CAM-B3LYP predicts that Cd substituting for Mg in bridgmanite (MgSiO3) (Pnma) (1 in 8) has a calculated widest gap near the Fermi level of 10.81 eV and a calculated gap between filled and empty levels of 10.81 eV. In experiments on undoped MgSiO3 (enstatite, Pbca), the band gap is 8.8 eV (300 K, normal-incidence specular reflectance).

r²SCAN+D4 predicts that a neutral Al vacancy (site 2 of 2) in LiAgAl2Se4 (I-4) (32-atom cell) has a calculated widest gap near the Fermi level of 2.156 eV and a calculated gap between filled and empty levels of 0.048 eV.

HSE06 predicts that a neutral Mn vacancy defect in calcite-type manganese carbonate (40-atom supercell) has a calculated widest gap near the Fermi level of 3.079 eV, a calculated gap between filled and empty levels of 0.023 eV, a net spin moment of the cell of 3 μB and a largest spin moment on one atom of 4.611 μB.

DD-PBE0 gives Sr3ScRhO6 (R-3c, rhombohedral) a calculated widest gap near the Fermi level of 4.673 eV and a calculated gap between filled and empty levels of 4.673 eV.

GW (G0W0 from r²SCAN) predicts that an In atom occupying a Ga lattice site in Sc2GaAl2N5 (R-3m, rhombohedral) (sublattice concentration 1/4) has a calculated widest gap near the Fermi level of 2.569 eV and a calculated gap between filled and empty levels of 2.569 eV.

r²SCANh predicts that galena (lead sulfide) (Fm-3m, cubic) has a calculated widest gap near the Fermi level of 0.941 eV and a calculated gap between filled and empty levels of 0.941 eV. Experimentally, it has a band gap of 0.41 eV (powder, diffuse reflectance).

revPBE0 predicts that Lu substituting for Y in Y2Si2O7 (P21/m) (1 in 8) has a calculated widest gap near the Fermi level of 7.929 eV and a calculated gap between filled and empty levels of 7.929 eV.

HSE06 gives a Hg atom occupying a Zn lattice site (site 1 of 2) in BeZn3S4 (I-42m, tetragonal) (sublattice concentration 1/15) a calculated widest gap near the Fermi level of 3.613 eV and a calculated gap between filled and empty levels of 3.613 eV.

HSE06 predicts that a Zr atom occupying a Ti lattice site (site 2 of 3) in SrPb2Ti3O9 (Pm, monoclinic) (sublattice concentration 1/6) has a calculated widest gap near the Fermi level of 3.464 eV and a calculated gap between filled and empty levels of 3.464 eV.

HSE06 predicts that a Rb atom occupying a Ba lattice site (8-fold site) in Ba4IrO6 (R-3c, rhombohedral) (sublattice concentration 1/16) has a calculated widest gap near the Fermi level of 1.266 eV, a calculated gap between filled and empty levels of 0.111 eV, a net spin moment of the cell of 5 μB and a largest spin moment on one atom of 0.796 μB.

HSE06 predicts that Sn5Ge3Si6 (P1) has a calculated widest gap near the Fermi level of 0.600 eV and a calculated gap between filled and empty levels of 0.600 eV.

r²SCAN-L predicts that YSeF (yttrium fluoroselenide) (P-6m2, hexagonal) has a calculated widest gap near the Fermi level of 1.750 eV and a calculated gap between filled and empty levels of 1.750 eV.

LDA predicts that a neutral native Si interstitial in Ge2Si3 (Imma, orthorhombic) (50-atom supercell) has a calculated widest gap near the Fermi level of 0.303 eV and a calculated gap between filled and empty levels of 0.000 eV.

LDA gives a neutral Ag vacancy in Sr2Ag2ZrS5 (C2/m) (30-atom cell) a calculated widest gap near the Fermi level of 0.333 eV and a calculated gap between filled and empty levels of 0.000 eV.

N12 predicts that BaPb2S3 (P-3m1) has a calculated widest gap near the Fermi level of 1.417 eV and a calculated gap between filled and empty levels of 1.417 eV.

HSE06 gives a neutral Se-on-Al antisite in CrAlSe3 (Cmc21) (30-atom cell) (remark: doubtful: the moment doesn't fit the electron count, so bands are partly filled on this k-mesh) a calculated widest gap near the Fermi level of 0.303 eV, a calculated gap between filled and empty levels of 0.000 eV, a net spin moment of the cell of 18 μB and a largest spin moment on one atom of 3.222 μB.